DFT results

ordered ZrIn0.5Al0.5 (space group P4/mmm) by DFT-PBEsol => near-Fermi-level density of states (DOS, window half-width ≈ 0.4 eV) 0.666 states/eV per atom
GaRhF6 (space group R-3) by DFT (r2SCAN) (remark: doubtful) => hole effective mass mh* harmonically averaged over directions 5.623 m_0
barium copper aluminum silicide (BaCuAlSi2) (space group I-4m2) by DFT (LDA) (remark: without LO-TO splitting) => highest optical phonon frequency at Γ 368 cm-1
wurtzite AlSb (space group P63mc) by DFT (LDA) => volume per atom 28.4 A^3/atom [measured: AlSb (F-43m): volume = 28.86 Å³/atom (diffraction)]
Sc4Ir2Pt intermetallic (space group R-3m) by DFT (LDA) => near-Fermi-level density of states (DOS, window half-width ≈ 0.2 eV) 0.516 states/eV per atom
ZrSi2C3 (space group Imm2), -1.5% uniaxial strain along [010] by DFT-PBEsol => min. optical phonon freq. at Γ (imag. as negative) 163.4 cm-1
Hf4CN (space group Cmmm) by LDA (VWN) => near-Fermi-level density of states (DOS, window half-width ≈ 0.2 eV) 0.507 states/eV per atom
CrHfSi2C4 (space group P3m1) by TPSS => net spin moment 0.25 Bohr magnetons per atom
zinc cadmium tin oxide (ZnCdSn3O8) (space group Cm), +1.5% uniaxial strain along [010] by PBEsol+D3(BJ) => E_strain 2.024 meV atom⁻¹, longitudinal stress in uniaxial tension (+) or compression (−) 3.329 GPa
SbAlO3 (space group R3m) by DFT-PBEsol => static k value 19.4
magnesium zinc mercury oxide (MgZnHgO3) (space group P2/m) by GAM => CBM effective mass 0.26 m_0
SbI3Br2Cl6 (space group P-1), at 6 GPa by HSE06+D3(BJ) => min. optical phonon freq. at Γ (imag. as negative) 66.65 cm-1
ZnPb4TeSe4 (space group I4/m) by DFT (r2SCAN) => CBM effective mass 0.22 m_0
η-Hf3N2 (space group R-3m) by HSE06+D3(BJ) => min. optical phonon freq. at Γ (imag. as negative) 103.5 cm-1
SnZr4C2Sb (space group P-6m2) by mBEEF => near-Fermi-level density of states (DOS, window half-width ≈ 0.2 eV) 0.472 states/eV per atom
calcium niobium oxide (Ca5NbO6) (space group C2/m) by PET-OMat-S (machine-learned potential) => volume per atom 13.6 A^3/atom
MgAg2Al2 intermetallic (space group C2/m), +3.6% biaxial strain in the (001) plane by DFT-PBEsol => volume per atom 17.7 A^3/atom
NiZrF6 (space group Fm-3m) by AM05 => net spin moment 0.25 Bohr magnetons per atom
Ti3ZrN2S2 (space group P3m1) by SevenNet-0 (machine-learned potential) => bulk modulus B 178 GPa
Nb2CrMn intermetallic (space group Fm-3m) by r²SCAN+rVV10 (remark: doubtful: it includes the strain energy of another functional's geometry) => formation energy from the elements 0.09 eV/atom
PtZnAg2 intermetallic (space group P-6m2) by SevenNet-0 (machine-learned potential) => second-order elastic constant C44 18.30 GPa, Poisson's ratio (Voigt–Reuss–Hill average) 0.403, longitudinal wave velocity of the polycrystalline aggregate 3.565 km/s, polycrystalline shear wave velocity 1.439 km/s, elastic-constant Debye temperature TD 190.7 K
YNiHgSn2 intermetallic (space group I-4m2) by SCAN => volume per atom 22.0 A^3/atom
CdZn2MgTeSSe2 (space group Pm) by r²SCAN50+SOC => calculated band-gap energy 4.09 eV
CoRh2Au intermetallic (space group I-4m2) by hybrid DFT (HSE06) => second-order elastic constant C13 137.1 GPa, second-order elastic constant C33 250.9 GPa, second-order elastic constant C44 91.82 GPa, maximum spin magnetic moment on a single atom 2.517 μ_B, Poisson's ratio (Voigt–Reuss–Hill average) 0.358, longitudinal wave velocity of the polycrystalline aggregate 4.308 km/s